DFT results

[r2SCAN+rVV10] CaMgBiI (P-3m1): formation energy = -1.12 eV/atom
[PBE] NiHf₂N₂ (#139): magnetic moment = 0.00 μB/atom
[PBE] CsSO₃ (#186): density = 3.13 g/cm³, energy above competing phases = 8 meV/atom, cohesive energy = 4.28 eV/atom [lab value: CsSO3 (hexagonal): density = 3.503 g/cm³ (293 K, X-ray)]
[r2SCAN+rVV10] MgP₂O₄F₄ (#82): density = 1.92 g/cm³, energy above competing phases = 28 meV/atom, cohesive energy = 4.96 eV/atom
[r2SCAN] Ni₅Pd₆S₂ (#119) (remark: the magnetic order is undecided): magnetic moment = 0.17 μB/atom
[BEEF-vdW] RbMn₃AlO₈ (#166), compare: structure: formation energy in BEEF-vdW = -2.029 eV per atom, spread of the formation energy over BEEF-vdW's ensemble = 0.246 eV per atom, spread of the energy above the lower structure in its try's report = 52 meV per atom, share of the ensemble in which it lies below the lower structure in its try's report = 53 %
[r2SCAN] Cu3MoO6 (P-1): volume = 11.7 Å³/atom
[r2SCAN+U] Ba₃W₂Mo₂O₁₂ (#115): magnetic moment = 0.00 μB/atom
[r2SCAN+rVV10] CdZnCl4 (C2/m): volume = 24.1 Å³/atom
[r2SCAN+U] Cs₃FeO(AsO₄) (#46): calculated band gap = 0.88 eV
[PBE] uranium diarsenide (UAs₂) (#225): volume = 24.0 Å³/atom [lab value: UAs2 (P4/nmm): volume = 21.15 Å³/atom (diffraction)]
[HSE06] Na₂CdSe₂ (#122): calculated least direct gap = 2.18 eV, density = 3.99 g/cm³, energy above competing phases = 12 meV/atom
[PBE] Th₇B₂C₃ (#6): formation energy = -0.28 eV/atom
[r2SCAN] CeNi₅SnSi₂ (#63): calculated band gap = 0.00 eV
[rev-vdW-DF2] lithium cyanide (LiCN) (#129): calculated excess of a free layer's least direct gap over its band gap = 0.12 eV, depth of a free layer's highest filled level below the vacuum's = 8.85 eV, step in the vacuum level across a free layer = 0.00 eV, calculated excess of a free layer's band gap over the crystal's = 1.49 eV, net moment of a free layer = 0 μB per nm²
[r2SCANh] Cd2B2O5 (P-1): formation energy = -2.07 eV/atom